With PBE, we obtain for PdPt3Ge4 [Pm, No. 6] ((010) plane strained biaxially by +1.5%) a mean atomic volume of 17.0 Å^3/atom.
Calculations on beta-silicon carbide ((110) plane strained biaxially by +0.75%) with PBE yield a mean atomic volume of 10.6 Å^3/atom. Experiment gives unstrained SiC (F-43m) a volume of 10.35 Å³/atom (diffraction).
With r2SCAN, we obtain for B2 cesium chloride ((111) plane strained biaxially by +0.75%) a mean atomic volume of 35.8 Å^3/atom. In experiments on unstrained CsCl (Pm-3m), the volume is 34.84 Å³/atom (diffraction).
With PBE, we obtain for GeSi2O6 [C222, No. 21] (-1% [100] uniaxial strain) a mean atomic volume of 15.1 Å^3/atom.
With r2SCAN, we obtain for YScIn4N6 [Cm, No. 8] a mean atomic volume of 15.8 Å^3/atom.
Calculations on FeNiSi2 [P2_1, No. 4] ((001) plane strained biaxially by -4.5%) with LDA yield a mean atomic volume of 10.0 Å^3/atom.
Calculations on Nb2CP [P63/mmc] with r2SCAN yield a mean atomic volume of 13.6 Å^3/atom.
Calculations on CaZnO2 [R3m, No. 160] with WC yield a mean atomic volume of 14.4 Å^3/atom.
With PBE, we obtain for In6GaSb7 [R3m, No. 160] a mean atomic volume of 35.6 Å^3/atom.
Calculations on NbAg3 [Pm-3m, No. 221] with LDA yield a mean atomic volume of 16.7 Å^3/atom.
Calculations on ordered W0.75Mo0.25S2 [P-6m2, No. 187] with GFN1-xTB (tight binding) (remark: doubtful: it relaxed to a cell whose proportions differ from the given one's by over 8%) yield a mean atomic volume of 17.1 Å^3/atom.
With PET-OMAD-S (machine-learned potential), we obtain for NaZnP [P4/nmm] (-1.5% uniaxial strain along [001]) a mean atomic volume of 18.2 Å^3/atom.
With MACE-MPA-0 (machine-learned potential), we obtain for Hf4VCr2N7 [C2/m, No. 12] a mean atomic volume of 10.5 Å^3/atom.
With MACE-MPA-0 (machine-learned potential), we obtain for CdBeSeTe [P3m1, No. 156] a mean atomic volume of 26.1 Å^3/atom.
Calculations on CsNbO3 (caesium niobate) [Amm2, No. 38] with r2SCAN yield a mean atomic volume of 18.0 Å^3/atom. In experiments on CsNbO3 (P21/c), the volume is 18.67 Å³/atom (diffraction).
With r²SCAN+rVV10, we obtain for Cu4OS [P-43m, No. 215] (+2% [111] uniaxial strain) a mean atomic volume of 15.7 Å^3/atom.
Calculations on CuCo2Ge2 [Pmma, No. 51] ((100) plane strained biaxially by +0.8%) with MACE-MPA-0 (machine-learned potential) yield a mean atomic volume of 13.0 Å^3/atom.
With PBE+D3(BJ), we obtain for Al5PAsSb3 [R3m] a mean atomic volume of 26.0 Å^3/atom.
With MACE-MPA-0 (machine-learned potential), we obtain for LaYO3 (lanthanum yttrium oxide) [P3m1, No. 156] (+1% [0001] uniaxial strain) a mean atomic volume of 15.3 Å^3/atom.
With PBE, we obtain for Ba2AsTaO6 [Fm-3m, No. 225] a mean atomic volume of 14.6 Å^3/atom.
With r2SCAN, we obtain for HfTaC2 [P4/mmm, No. 123] a mean atomic volume of 11.8 Å^3/atom.
With PBEsol, we obtain for K2CuLaCl6 [Fm-3m, No. 225] (under 2 GPa) a mean atomic volume of 26.5 Å^3/atom.
With MACE-MPA-0 (machine-learned potential), we obtain for NaLiTa2O6 [R3] a mean atomic volume of 12.5 Å^3/atom.
Calculations on ordered Mg0.5Cd0.25Zn0.25O [P4/mmm, No. 123] ((100) plane strained biaxially by -0.5%) with MACE-MPA-0 (machine-learned potential) yield a mean atomic volume of 11.0 Å^3/atom.